Crystal & Space group & Case & Functional & Remark & Result & experimental value \\
\hline
ordered Sn$_{0.5}$Si$_{0.5}$S$_{0.5}$Se$_{1.5}$ & #156 & - & HSE06+D3(BJ) & - & calculated E$_g$ (direct) 1.754 eV & - \\
Cd1 Cu2 S2 Se1 Sn1 Te1 & #1 & - & r2SCAN & - & volume per atom 24 Å3/atom & - \\
Ni1 Pd8 Ru1 V2 & #12 & +0.8% uniaxial strain along [010] & r2SCAN & - & electronic density of states near the Fermi level (within about 0.4 eV) 1.056 states/eV per atom; strain energy E$_s$ 0.485 meV atom⁻¹; uniaxial tensile stress (negative in compression) 1.407 GPa & - \\
Ba2Mg3Ge & R-3m & - & SCAN+rVV10 & - & electronic density of states near the Fermi level (within about 0.2 eV) 0.662 states/eV per atom & - \\
ordered TiS$_{0.4}$Se$_{1.2}$Te$_{0.4}$ & #156 & +2% biaxial strain in the (0001) plane & vdW-DF3-opt2 & - & volume per atom 23 Å3/atom & - \\
Dy1 Ni2 O6 & #162 & - & CHGNet 0.3.0 (machine-learned potential) & - & K$_0$ 114 GPa & - \\
SnH$_4$ (tin tetrahydride) & #15 & at 3 GPa & HSE06+D3 & - & calculated VBM–CBM gap 4.9 eV & - \\
B3 In1 N4 & #215 & - & r2SCAN & - & calculated VBM–CBM gap 3.9 eV & - \\
Cu1 Ga1 Hg2 S4 & #121 & - & HSE06 & - & electron band mass 0.12 m0 & - \\
B27 titanium monosilicide & - & +0.5% biaxial strain in the (001) plane & MACE-MPA-0 (machine-learned potential) & - & strain energy E$_s$ 0.706 meV atom⁻¹; half-trace of the in-plane stress tensor (compression negative) 1.515 GPa & - \\
Ir1 V1 Zr1 & #74 & - & PET-OMat-S (machine-learned potential) & - & K$_0$ 187 GPa & - \\
TeO$_2$ (tellurium dioxide) & #5 & - & SevenNet-0 (machine-learned potential) & - & volume per atom 16 Å3/atom & TeO2 (P41212): volume = 14.70 Å³/atom (diffraction) \\
Ag2 Ga1 S4 Y1 & #82 & - & r2SCAN+D3(BJ)-ATM & - & enthalpy of formation -1.0 eV/atom & - \\
Mg2 Se2 Sn1 Te2 & #3 & at 6 GPa & HSE06 & - & volume per atom 27 Å3/atom & - \\
Br1 F3 Pd1 Rb1 Tl1 & #6 & - & HSE06 & - & calculated VBM–CBM gap 3.2 eV & - \\
TaRh2Cu & Pmmm & - & MACE-MPA-0 (machine-learned potential) & without LO-TO splitting & highest-frequency Γ mode without LO–TO splitting 200 cm⁻¹ & - \\
SnSiGe2 & Fmm2 & - & HSE06 & - & calculated E$_g$ (direct) 0.337 eV & - \\
Nb5 Zn1 & #189 & - & PET-OMAD-S (machine-learned potential) & - & enthalpy of formation 0.2 eV/atom & - \\
MgHgS2 & Pmmn & on the lattice of MgCdS2 & MS-B86bl & - & calculated VBM–CBM gap 0.0 eV & - \\
Al1 B1 N2 & #156 & at 5 GPa & PBEsol & - & lowest Γ-point phonon frequency excluding acoustic modes (imaginary reported as negative) 301.0 cm⁻¹; isotropic average of the lattice thermal conductivity tensor at room temperature 46.77 W/mK; κ$_{ph}$(300 K) perpendicular to the c axis 42.07 W/mK; κ$_L$,c(300 K) 56.18 W/mK; isotopically pure lattice thermal conductivity κ$_{pure}$ at room temperature, averaged over x, y and z 47.32 W/mK & - \\
Ag1 O3 Se1 & #11 & +1.5% biaxial strain in the (001) plane & HSE06 & without LO-TO splitting & highest-frequency Γ mode without LO–TO splitting 879 cm⁻¹ & - \\
Mg3Pt2ZnSi2 & P3m1 & - & PET-OMat-S (machine-learned potential) & - & enthalpy of formation -0.6 eV/atom & - \\
ordered Al$_{0.5}$In$_{0.5}$N & #115 & - & SOGGA11 & - & lowest Γ-point phonon frequency excluding acoustic modes (imaginary reported as negative) 198.0 cm⁻¹ & - \\
ordered Al$_{0.5}$Ga$_{1.5}$Se$_3$ & #8 & - & LDA & - & direction-averaged hole mass m$_h$ (harmonic mean) 0.398 m0; energy of mixing ΔE$_{mix}$ (reference states: Ga$_2$Se$_3$ and Al$_2$Se$_3$, both in space group I41md) 1.066 meV atom⁻¹ & - \\